Computed values

Crystal & Space group & System & Functional & Remark & Result & measured \\
\hline
LuNbO4 & C2/m & - & MACE-MPA-0 (machine-learned potential) & - & average volume per atom 15 Å³/atom & - \\
Ga7PAs2Sb4 & Cm & Si substituting for As (site 2 of 2), 1 in 6 & SOGGA & doubtful: it includes the strain energy of another functional's geometry & ΔE$_{sub}$ 0.9 eV & - \\
Ag$_5$Cu$_2$ & I4/mmm & neutral native Ag interstitial, supercell of 35 atoms, under silver-rich conditions & r2SCAN+D3(BJ)-ATM & - & E$_f$ 2.4 eV & - \\
Nb$_5$V & C2/m & (0 1 0)-oriented surface, 6.8 Å thin film & HSE12s & - & calculated E$_g$ 0.0 eV & - \\
PdPt$_2$Te$_6$ & P$\bar{3}$1m & - & MN15-L & - & calculated E$_g$ 0.0 eV & - \\
VAlF5 & Immm & (001) surface, 11.3 Å film & PBEsol+U & - & electron affinity χ 4.2 eV & - \\
AlAu$_6$Pd$_2$ & C2/m & - & PET-OMat-S (machine-learned potential) & - & enthalpy of formation -0.2 eV atom⁻¹ & - \\
Al$_7$Cr & Fm$\bar{3}$m & neutral missing Cr atom, supercell of 32 atoms & r²SCAN & - & average displacement of first-nearest-neighbor atoms away from the defect site 0.004 Å; maximum host-atom displacement 0.011 Å & - \\
strontium disilicide & P$\bar{3}$m1 & - & HSE06 & - & calculated E$_g$ 0.0 eV & SrSi2 (P4132): band gap 0.04 eV (infrared optical conductivity) \\
BiCa$_2$Pd$_9$ & P4/mmm & Zn atom occupying a Pd lattice site (site 1 of 4), 1/18 substitution & HSE06 & - & ΔE$_{sub}$ -0.1 eV & - \\
AsB$_5$N$_2$P$_2$ & I$\bar{4}$m2 & Se atom occupying a P lattice site, doped with 25% selenium & HSE06 & - & calculated maximum gap around the Fermi energy 0.643 eV; calculated energy gap between occupied and unoccupied states 0.000 eV & - \\
B$_2$Fe$_4$Nb & Cmmm & (1 0 0)-oriented surface, 5.0 Å thin film & GGA-PBEsol & - & average nearest-neighbor distance 2.039 Å; distance between the top and bottom atomic planes of the slab 3.591 Å; closest atom–atom distance 1.719 Å & - \\
AuPt$_3$ & Pmmm & (1 1 0)-oriented surface, 6.9 Å thin film & TASK & doubtful & electronic density of states near the Fermi level (within about 0.2 eV) 1.279 states/eV per atom & - \\
CoIn$_2$Sc$_3$ & P4/mmm & - & r²SCAN & - & enthalpy of formation -0.5 eV atom⁻¹ & - \\
MgLaZn2In & I-4m2 & Ge substituting for In, 1 in 5 & BEEF-vdW & - & electronic density of states near the Fermi level (within about 0.4 eV) 0.542 states/eV per atom & - \\
Ba$_2$LaNbO$_6$ & P2$_1$/c & neutral missing Ba atom, supercell of 40 atoms & HISS & - & calculated maximum gap around the Fermi energy 2.404 eV; calculated energy gap between occupied and unoccupied states 1.575 eV; max. atomic spin moment m$_s$ 0.750 Bohr magnetons & - \\
HfO$_3$Zn & Pnma & - & MACE-MPA-0 (machine-learned potential) & - & average volume per atom 12 Å³/atom & - \\
Na$_2$Nb$_2$SSe$_3$ & P3m1 & neutral native S interstitial, supercell of 32 atoms & GGA-PBEsol & - & calculated maximum gap around the Fermi energy 0.421 eV; calculated energy gap between occupied and unoccupied states 0.421 eV & - \\
La2NiPtO6 & P21/c & (010) surface, 11.3 Å film & r²SCAN & - & calculated E$_g$ 0.4 eV & - \\
AlB2-type niobium diboride & P6/mmm & La atom occupying a Nb lattice site, 1/8 substitution & GGA-PBEsol & doubtful & ΔE$_{sub}$ 3.4 eV & - \\
TaNbW4Mo2 & P-4m2 & Zr substituting for W (site 1 of 3), 6.25% Zr & v2-sregTM & - & electronic density of states near the Fermi level (within about 0.4 eV) 0.500 states/eV per atom & - \\
TiS & P-6m2 & Cu substituting for Ti, 1 in 18 & HSE06 & - & electronic density of states near the Fermi level (within about 0.4 eV) 0.246 states/eV per atom & - \\
Cu$_5$O$_8$Zn & I$\bar{4}$m2 & - & HSE06 & - & electronic density of states near the Fermi level (within about 0.4 eV) 0.003 states/eV per atom; max. atomic spin moment m$_s$ 1.089 Bohr magnetons & - \\
O$_{12}$SrW$_4$ & Im$\bar{3}$m & neutral native W interstitial, supercell of 34 atoms & MVS & doubtful: the cell's symmetry or starting geometry may have kept it from a lower structure & electronic density of states near the Fermi level (within about 0.4 eV) 0.319 states/eV per atom & - \\